First-principles data

With r2SCAN, we obtain for CuAl2-type Ta2Ni [I4/mcm, tetragonal] a calculated E_g of 0.00 eV. In the lab, it shows a band gap of 0 eV (C16, a metal, no gap). With r²SCANh, we obtain for HfZrS4 [P2/m, monoclinic] (under biaxial strain of -2.4% in the (001) plane) a calculated E_g of 1.47 eV. Calculations on La2TiO5 [Cmcm, orthorhombic] with HSE06 yield a calculated E_g of 4.67 eV. With HSE06, we obtain for AuPt2Zn [P4/mmm, tetragonal] a calculated E_g of 0.00 eV. Calculations on CaCuZn2Sn [Fmm2, orthorhombic] with PBEsol yield a calculated E_g of 0.00 eV. With HSE06, we obtain for Cd4STe3 [R3m, rhombohedral] a calculated E_g of 1.06 eV. Calculations on HfZrMoRh [P4mm, tetragonal] with TPSS yield a calculated E_g of 0.00 eV. With HSE06, we obtain for MgGeSnS3 [P3m1, trigonal] a calculated E_g of 0.65 eV. With r²SCAN+rVV10, we obtain for CoIr2NiSi2 [I-4, tetragonal] a calculated E_g of 0.00 eV. Calculations on Zr2Co2Ag [Immm] (+1.5% biaxial strain in the (001) plane, other dimensions held) with r2SCAN yield a calculated E_g of 0.00 eV. With TASK, we obtain for scrutinyite-type stannic oxide (under biaxial strain of +2.4% in the (001) plane) a calculated E_g of 2.68 eV. Experiment gives SnO2 (Pbcn) a band gap of 3.74 eV (film, optical transmission). With evGW@r²SCAN, we obtain for K3GeSe3 [C2/m, monoclinic] (under biaxial strain of -1.2% in the (010) plane) a calculated E_g of 4.16 eV. With HSE06, we obtain for AlBN2 [Pm, monoclinic] a calculated E_g of 2.63 eV. Calculations on B3AlN3As [Cm, monoclinic] with HISS (remark: doubtful) yield a calculated E_g of 0.86 eV. Calculations on Al3PSb2 [P3m1, trigonal] (pressurized to 4.5 GPa) with PBEsol+D3 yield a calculated E_g of 0.37 eV. Calculations on Nb8Cu2AlIn [P422, tetragonal] with HSE06 yield a calculated E_g of 0.00 eV. Calculations on Hg2Zn2S3Te [P3m1, trigonal] with HSE06 (remark: doubtful: the run may have ended in a false, metastable or unconverged electronic or spin state) yield a calculated E_g of 0.17 eV. Calculations on Cs2Mg2PAs [P4mm, tetragonal] with HSE06 yield a calculated E_g of 1.95 eV. Calculations on AgCuAl4 [R-3m, rhombohedral] with HSE06 yield a calculated E_g of 0.00 eV. With HSE06, we obtain for MgSiSb2 [I-42d] a calculated E_g of 1.49 eV. Calculations on Sr6SeSTe4 [C2/m] with PBE0 yield a calculated E_g of 3.13 eV. Calculations on V2Ni2PtPd [Pmm2, orthorhombic] (under biaxial strain of -1.5% in the (100) plane) with OFR2 yield a calculated E_g of 0.00 eV. Calculations on Zn5Se4Te [C2/m, monoclinic] with HISS+SOC yield a calculated E_g of 0.00 eV. Calculations on Al7N3Sb4 [R3, rhombohedral] (in the Ga7N3Sb4 lattice) with GW (G0W0 from HSE06) yield a calculated E_g of 1.48 eV. With DD-RSH-CAM, we obtain for Cu2ZnI4 [I-42m, tetragonal] (uniaxial [100] strain of +1%) a calculated E_g of 4.17 eV. In the lab, Cu2ZnI4 (I-42m) shows a band gap of 3.1 eV (film, optical absorption). Calculations on rutile-type calcium chloride with HSE06 yield a calculated E_g of 6.87 eV. Experiment gives CaCl2 (Pnnm) a band gap of 10.5 eV (single crystal, XPS and quantum yield). Calculations on LaNiPdAs2 [I-4m2, tetragonal] (under biaxial strain of +0.5% in the (110) plane) with PBEsol+DMFT yield a calculated E_g of 0.00 eV. Calculations on MnCN2 (manganese carbodiimide) [R-3m, rhombohedral] with AM05 yield a calculated E_g of 0.94 eV. Measurements on it find a band gap of 3.4 eV (powder, 295 K, N K-edge X-ray emission and absorption). Calculations on Cd2Zn4SeTe5 [P3m1] with PBEsol+D3(BJ)+U yield a calculated E_g of 0.35 eV. Calculations on WRu [P4/nmm] with PBEsol+DMFT yield a calculated E_g of 0.00 eV. In experiments on WRu (phase not stated), the band gap is 0 eV (a metal, no gap). Calculations on ScCdAg2 [P4mm, tetragonal] with HSE06 yield a calculated E_g of 0.00 eV. Calculations on BeZnSTe [R3m, rhombohedral] (uniaxial [0001] strain of +0.8%) with LDA yield a calculated E_g of 0.68 eV.